Crystal & Space group & Theory & Volume [Å³ per atom] & experiment \\
\hline
Ag3PO4 & P-43m & MACE-MPA-0 (machine-learned potential) & 15.0 & Ag3PO4 (P-43n): volume 13.68 Å³/atom (diffraction) \\